BaIn2O4 (I41/amd, No. 141)
functional: HSE06
average volume per atom: 16.0 Å^3/atom
lab value: BaIn2O4 (P21/c): volume = 14.68 Å³/atom (diffraction)

Ag2Ga2SeSTe2 (C2, No. 5)
functional: HSE06
average volume per atom: 27.0 Å^3/atom

ScMnFe3Co (R3m, No. 160)
functional: r²SCAN
average volume per atom: 13.6 Å^3/atom

NbV5Sn2 (P-4m2)
functional: r²SCAN
average volume per atom: 15.7 Å^3/atom